{"formula": "SiGe13", "sg": "I-4m2", "xc": "PBEsol", "remark": "doubtful: the gap is so narrow that the bands may be crossed or inverted", "theoretical band gap [eV]": 0.13}
{"formula": "Ti2Ru3P2", "sg": "R3m", "xc": "r²SCAN", "lowest optical phonon at the zone centre (negative if imaginary) [cm⁻¹]": 145.9}
{"formula": "WIr2Ga", "sg": "P4/mmm", "xc": "PBEsol", "volume [Å³/atom]": 14.2}
{"formula": "Ba2HFI2", "sg": "P-4m2", "case": "+0.8% uniaxial strain along [110]", "xc": "r²SCAN", "remark": "without LO-TO splitting", "top optical phonon [cm-1]": 774}
{"formula": "InGa4N2As3", "sg": "R3m", "xc": "SevenNet-0 (machine-learned potential)", "lowest optical phonon at the zone centre (negative if imaginary) [cm⁻¹]": 33.04}
{"formula": "CsVN2", "sg": "Fd-3m", "xc": "PET-OMat-S (machine-learned potential)", "energy of formation [eV/atom]": -0.80}
{"formula": "NbSnS2Se2", "sg": "P-1", "xc": "rev-vdW-DF2", "density of states within about 0.4 eV of the Fermi level [states/eV per atom]": 0.376}
{"formula": "Cd2Zn4Se4STe", "sg": "P1", "xc": "r2SCAN+D3(BJ)-ATM", "mean electron mass [m_e]": 0.13}
{"formula": "ZrSnPtS6", "sg": "P3m1", "xc": "r2SCAN+D3(BJ)", "lowest optical phonon at the zone centre (negative if imaginary) [cm⁻¹]": 24.60}
{"formula": "KCsLiVTe4", "sg": "I-4", "xc": "r²SCAN", "theoretical band gap [eV]": 0.97}
{"formula": "Cr3Si-type Nb3Sb", "xc": "OFR2", "density of states within about 0.2 eV of the Fermi level [states/eV per atom]": 0.555}
{"formula": "V3B4", "sg": "Immm", "case": "in the unit cell of Mo3B4", "xc": "vdW-DF-cx", "density of states within about 0.2 eV of the Fermi level [states/eV per atom]": 0.494}
{"formula": "magnesium metasilicate (MgSiO3)", "sg": "R32", "xc": "PET-OMat-S (machine-learned potential)", "shear modulus (Hill average) [GPa]": 117.4, "Young's modulus (Hill average) [GPa]": 294.9, "elastic constant C11 [GPa]": 350.8, "elastic constant C12 [GPa]": 144.3, "elastic constant C13 [GPa]": 99.97, "elastic constant C33 [GPa]": 428.3, "lab value": "MgSiO3 (bridgmanite, Pnma): shear modulus 184.2 GPa; MgSiO3 (phase not stated): Young's modulus 90 GPa (ceramic)"}
{"formula": "B5N4P", "sg": "I-4", "case": "+2.4% axial strain along [001] at fixed cross-section", "xc": "HSE06", "theoretical smallest direct gap [eV]": 4.731}
{"formula": "Ru3PtAl4", "sg": "Pmmm", "xc": "PET-OMat-S (machine-learned potential)", "lowest optical phonon at the zone centre (negative if imaginary) [cm⁻¹]": 93.99}
{"formula": "MnFeAl2", "sg": "P4/mmm", "case": "+2% (100) biaxial strain, out-of-plane dimension fixed", "xc": "HSE06", "net moment [μB/atom]": 1.50, "lab value": "unstrained MnFeAl2 (alloy, Pm-3m): saturation moment per atom 0.44 μB (2 K, SQUID)"}
{"formula": "AgSc3As2Se2", "sg": "P-4m2", "case": "in the unit cell of AgAl3As2Se2", "xc": "PBEsol", "theoretical smallest direct gap [eV]": 0.800}
{"formula": "Ca2Zn3O5", "sg": "R-3m", "xc": "r²SCAN", "mean lattice thermal conductivity at 300 K [W/(m K)]": 3.573, "lattice thermal conductivity across the c axis at 300 K [W/(m K)]": 3.902, "lattice thermal conductivity along the c axis at 300 K [W/(m K)]": 2.915, "mean lattice thermal conductivity at 300 K with a single isotope of each element [W/(m K)]": 3.595}
{"formula": "InAlPSb", "sg": "R3m", "case": "(0001) plane strained biaxially by -1.2%", "xc": "MN12-SX", "remark": "doubtful", "theoretical band gap [eV]": 0.22}
{"formula": "In4GaAsBi4", "sg": "Imm2", "case": "in the unit cell of In4GaAsSb4", "xc": "LDA", "density of states within about 0.2 eV of the Fermi level [states/eV per atom]": 0.059}
{"formula": "MnRh2Al3", "sg": "P4/mmm", "xc": "HSE06", "remark": "without LO-TO splitting", "top optical phonon [cm-1]": 395}
{"formula": "InGa5N4As2", "sg": "P1", "xc": "vdW-DF2", "density of states within about 0.4 eV of the Fermi level [states/eV per atom]": 0.046}
{"formula": "Y2Ni2Te", "sg": "P-6m2", "xc": "r²SCAN", "volume [Å³/atom]": 22.2}
{"formula": "rock-salt ZrN", "sg": "Fm-3m", "case": "-0.8% biaxial strain in the (111) plane", "xc": "MACE-MPA-0 (machine-learned potential)", "lowest optical phonon at the zone centre (negative if imaginary) [cm⁻¹]": 419.4}